Computed values

Q: What does r2SCAN+U give for MoFe2Sr3O9 [P-3c1, #165]?
A: The formation energy is -2.53 eV/atom.

Q: What does r2SCAN+rVV10, for the best-conducting or the mean polarisation give for Ag3Na8 [R-3m, #166]?
A: The energy of the lowest plasmon for the best-conducting or the mean polarisation is 7.14 eV.

Q: What does r2SCAN+U give for VIn3O6 [R-3, #148] (remark: the magnetic order is undecided)?
A: The largest atomic moment is 1.57 μB, the magnetisation is 0.19 T and the lead of parallel spins over the best other order is 0.0 meV per magnetic atom.

Q: What does r2SCAN+rVV10 give for a (110)-oriented ordered Mg0.5Hg0.25Zn0.25S surface [I-42m, #121]?
A: The surface energy is 0.64 J/m2.

Q: What does r²SCAN give for SmCrB4 [Pbam]?
A: The free path beyond which half of the heat is carried at 300 K by the Boltzmann equation in r2SCAN is 375.5 nm and the share of the heat-carrying phonons' scattering that is by four-phonon collisions at 300 K by the Boltzmann equation in r2SCAN is 1.0 %.

Task: estimate the r2SCAN, intrinsic part, bands filled at 300 K result for Al2NiHf6 [P-62m, #189].
Answer: spin Hall conductivity in r2SCAN with the spin along its own flow 134 ħ/e S/cm and spin Hall conductivity in r2SCAN -173 ħ/e S/cm

Task: estimate the r2SCAN+rVV10 result for Pt2S3 [R-3m].
Answer: spin polarisation of the current, negative for the minority spin 0.00 %, root-mean-square Fermi velocity 4.98 10⁵ m/s, lowest plasma frequency of any direction 0.64 eV, resistivity times mean free path 33.3 10⁻¹⁶ Ω m², resistivity times mean free path, along the best axis 22.7 10⁻¹⁶ Ω m² and resistivity times mean free path, along the worst axis 500.4 10⁻¹⁶ Ω m²

Task: estimate the LDA result for Cr4GaSe8 [F-43m, #216].
Answer: reflectance at 58.4 nm by TDDFT 7.7 %, reflectance at 30.4 nm by TDDFT 0.13 %, depth of absorption at 58.4 nm by TDDFT 17.5 nm and depth of absorption at 30.4 nm by TDDFT 128.9 nm

Task: estimate the r²SCAN result for a (011)-oriented Cu2SrGeSe4 surface [Ama2, #40] (remark: may be polar).
Answer: surface energy 0.47 J/m2

In experiments on HgAs2O6 (P-31m), the volume is 11.28 Å³/atom (293 K, diffraction).
Task: estimate the r²SCAN result for HgAs2O6 [P-31m, #162].
Answer: volume 11.5 Å³/atom

Q: What does r²SCAN give for a (211)-oriented Zn2AsI surface [I-42d, #122]?
A: The surface energy is 0.42 J/m2.

Task: estimate the r2SCAN+rVV10 result for the (010) surface of Sr3In2Ge [Cmcm].
Answer: work function 2.60 eV

Task: estimate the r²SCAN result for orthorhombic antiperovskite Ca3GeO [Pnma, #62].
Answer: formation energy -1.74 eV/atom

Task: estimate the r²SCAN result for marcasite ruthenium diphosphide.
Answer: shear modulus 152 GPa and Young's modulus 365 GPa

Task: estimate the r2SCAN+U result for a (011)-oriented NiCa2TeO6 surface [P2_1/c, #14].
Answer: surface energy 1.27 J/m2

Q: What does r2SCAN+U give for Co3BiLi2O8 [R-3m, #166]?
A: The formation energy is -1.43 eV/atom.

Task: estimate the r2SCAN+DMFT at 600 K with J = 1.8 eV and a fixed double counting result for GaFe3Ta2 [P6_3/mmc, #194] (j: 1.8, double counting: fixed, bands: r2scan, kelvin: 600).
Answer: resistivity's change with a tenth of the assumed scattering rate 0.00 %, paramagnet's power factor at 600 K by DMFT 0.0 μW/(cm K²) and paramagnet's electronic thermal conductivity at 600 K by DMFT 9.3 W/(m K)

Task: estimate the r²SCAN result for IrMgO4 [P2/c, #13].
Answer: largest atomic moment 0.87 μB, magnetisation 0.00 T and lead of parallel spins over the best other order -135 meV per magnetic atom

Task: estimate the HSE06, of the electrons alone, at long wavelengths result for Dy12Ge5S28 [P1, #1].
Answer: birefringence 0.037 and refractive index 2.567

Task: estimate the r²SCAN result for ZnMg2Sc [I4/mmm, #139].
Answer: phonon-limited resistivity at 300 K along the best direction 15.68 μΩ cm

Q: What does r2SCAN+U give for NbMnLaCaO6 [Pc, #7]?
A: The free path beyond which half of the heat is carried at 300 K by the Boltzmann equation in r2SCAN+U is 27.2 nm and the share of the heat-carrying phonons' scattering that is by four-phonon collisions at 300 K by the Boltzmann equation in r2SCAN+U is 10.2 %.

Q: What does Boltzmann equation in the hybrid HSE06 give for Ga4CaO7 [C2/c, #15]?
A: The share of the lattice thermal conductivity that is tunnelling between modes at 300 K by the Boltzmann equation in HSE06 is 5.40 %, the ratio of the best direction's lattice thermal conductivity to the worst's at 300 K by the Boltzmann equation in HSE06 is 1.54, the lattice thermal conductivity in its worst direction at 300 K by the Boltzmann equation in HSE06 is 7.12 W/(m K), the mean width of the phonons, as a share of their frequency, at 300 K by the Boltzmann equation in HSE06 is 1.19 % and the mean lattice thermal conductivity in HSE06 at 300 K is 8.44 W/(m K).

Q: What does r²SCAN give for BiPm6O12 [R-3, #148] (remark: 4f moments left out)?
A: The net magnetic moment is 0.05 μB/atom.

Task: estimate the Eliashberg theory (on r2SCAN's linear response, with PBEsol's spin-orbit correction) result for Ti3HfN4 [Pm-3m, #221].
Answer: Sommerfeld coefficient γ in r2SCAN, with any correction for spin-orbit coupling 14.69 mJ/(mol K²), superconducting temperature by anisotropic Eliashberg theory in r2SCAN, with any correction for spin-orbit coupling 14.4 K, electron-phonon coupling λ 0.87, superconducting temperature by isotropic Eliashberg theory 13.9 K, spread of the superconducting gap over the Fermi surface in r2SCAN, with any correction for spin-orbit coupling 34 % and London penetration depth without defects in r2SCAN, with any correction for spin-orbit coupling 35 nm